DFT results

We ran r2SCAN+D4 on Zn$_{8}$WP$_{8}$Se$_{7}$S$_{16}$ (Cm, monoclinic) (no spin) and found that its theoretical E$_{gap}$ is 0.79 eV.

When Bi$_{3}$RuO$_{7}$ (011) (C222$_{1}$, orthorhombic) is calculated with the study of adsorption in HSE06 (starting from r2SCAN's structures), the HSE06 adsorption energy of OH is 0.35 eV.

When SrBe$_{3}$O$_{4}$ (P$\bar{6}$2c, hexagonal) is calculated with G0W0@r2SCAN (with r2SCAN's spin-orbit coupling added), the theoretical minimum direct band gap (G0W0+SOC) is 6.78 eV and the theoretical minimum direct gap minus fundamental gap from G0W0 with spin-orbit coupling is 0.00 eV.

When KCeGeSe$_{4}$ (P2$_{1}$, monoclinic) is calculated with r²SCAN, the modulus of rigidity (G) is 12 GPa and the elastic modulus (E) is 30 GPa.

When Mg$_{3}$SeS$_{2}$ (010) (Cc, monoclinic) is calculated with r2SCAN+rVV10, the surface energy σ is 0.70 J/m2.

When Y$_{11}$FeF$_{36}$ (P1, triclinic) is calculated with r²SCAN, the formation enthalpy is -4.28 eV per atom.

When sodium zirconate (C2/c, monoclinic) is calculated with HSE, the theoretical lowest direct bandgap is 5.53 eV, the theoretical energy gap including spin-orbit interaction is 5.43 eV, the crystal density is 4.24 g/cm3 and the decomposition energy (negative if stable) is 52 meV per atom. In the lab, Na2ZrO3 (hexagonal) shows a density of 4 g/cm³.

We ran r²SCAN on SnGe$_{7}$ (311) (P$\bar{4}$3m, cubic) and found that its surface energy σ is 0.99 J/m2.

When Sc3SbTe3 (I4132) is calculated with r²SCAN, the crystal density is 5.23 g/cm3, the decomposition energy (negative if stable) is 7 meV per atom, the E$_{coh}$ per atom is 4.41 eV per atom and the DOS at the Fermi level is 0.04 per eV per atom.

When hexagonal NdRh3B2 (P6/mmm) is calculated with r2SCAN+rVV10, the contribution of {0001} to the surface area of the equilibrium crystal shape (ECS) is 0.0 %.

We ran r²SCAN on Ni2GaGe3 (R3m) and found that its compression modulus is 122 GPa.

We ran r2SCAN+rVV10 on Bi$_{2}$HgSe$_{4}$ (C2/m, monoclinic) and found that its compression modulus is 33 GPa.

When MgCd$_{3}$S$_{4}$ (P$\bar{4}$3m, cubic) is calculated with HSE06+D3, the magnetic moment is 0.00 μB/atom.

We ran a search for surface states (r2SCAN+rVV10) on AgAsS$_{2}$ (R$\bar{3}$, rhombohedral) (remark: may differ on a face or cut of like energy) and found that its theoretical in-gap extent of unoccupied surface states below the bulk CBM is 0.00 eV, its theoretical extent of occupied surface states into the band gap is 0.18 eV and its theoretical energy range of the band gap covered by surface states is 0.18 eV.

When orthorhombic Rb2AgNbSe4 (Fddd) is calculated with r2SCAN+rVV10 (remark: another defect is cheaper), the formation energy of the most stable exchange antisite pair is 2.13 eV.

When Ca2CdSe3 (P3m1) is calculated with HSE, the theoretical lowest direct bandgap is 2.44 eV and the theoretical energy gap including spin-orbit interaction is 2.31 eV.

When Sr$_{4}$Ir$_{6}$O$_{19}$ (I23, cubic) is calculated with r²SCAN, the average volume per atom is 13.8 Å³ per atom.

When Ca3ZnV12O32 (C2/m) is calculated with HSE, the formation enthalpy is -2.55 eV per atom.

We ran HSEsol on BaSrPrNbO6 (P-1) and found that its formation enthalpy is -3.16 eV per atom.

When Pd$_{32}$Be (Pm$\bar{3}$m, cubic) (no spin) is calculated with r²SCAN, the crystal density is 11.62 g/cm3, the E$_{coh}$ per atom is 4.10 eV per atom and the DOS at the Fermi level is 2.082 per eV per atom.

We ran PET-MAD on Zr$_{2}$Nb$_{2}$C$_{3}$ (001) (C2/m, monoclinic) and found that its E$_{ads}$(H$_{2}$O, molecular) (MLIP energies and geometries) is -1.06 eV.

When Ag$_{8}$Hg$_{16}$AuIn$_{7}$Se$_{32}$ (P1, triclinic) is calculated with r2SCAN+rVV10, the magnetic moment is 0.00 μB/atom.

When bismuth titanate (Cc, monoclinic) is calculated with r²SCAN, the average volume per atom is 12.9 Å³ per atom. In the lab, Bi4Ti3O12 (Fmmm) shows a volume of 12.97 Å³/atom (diffraction).

We ran r²SCAN on BaSb$_{2}$O(BO$_{3}$)$_{2}$ (P6$_{3}$/m, hexagonal) and found that its crystal density is 5.01 g/cm3, its decomposition energy (negative if stable) is 71 meV per atom and its E$_{coh}$ per atom is 5.46 eV per atom.